formula	symmetry	case	lab value	theory	cell volume per atom [Å^3/atom]
trigonal GeSeSn2Te2	No. 164	-	-	PBE	30
tetragonal ordered In0.75Al0.25P	No. 115	-	-	WC	24
Sc2S2Se	I-4m2	-	-	PBE	24
rhombohedral S8Sn3W	No. 166	-2.4% (0001) biaxial strain	-	PET-OMAD-S (machine-learned potential)	22
tetragonal Al4Ni3Rh	No. 123	-	-	SevenNet-0 (machine-learned potential)	12
ZnAl2O4 spinel	Fd-3m	+0.75% uniaxial strain along [111]	unstrained ZnAl2O4 (Fd-3m): volume = 9.44 Å³/atom (diffraction)	PBEsol	10
trigonal Co2Fe3Mn	No. 164	+1.5% (0001) biaxial strain	-	PET-OMat-S (machine-learned potential)	11
orthorhombic ordered Zr0.5Ti0.5Si2	No. 38	-1% strain applied along the [010] axis	-	PBE	16
trigonal Cd2F6Hg	No. 164	-3% (0001) biaxial strain	-	MACE-MPA-0 (machine-learned potential)	14
trigonal C2Na2Pd	No. 164	-	-	PBEsol	18
face-centered cubic Th	-	initially FCC	volume = 32.86 Å³/atom (diffraction)	LDA	30
monoclinic BiSb3Se2Te4	No. 8	-	-	PET-MAD-S 1.6 (machine-learned potential)	33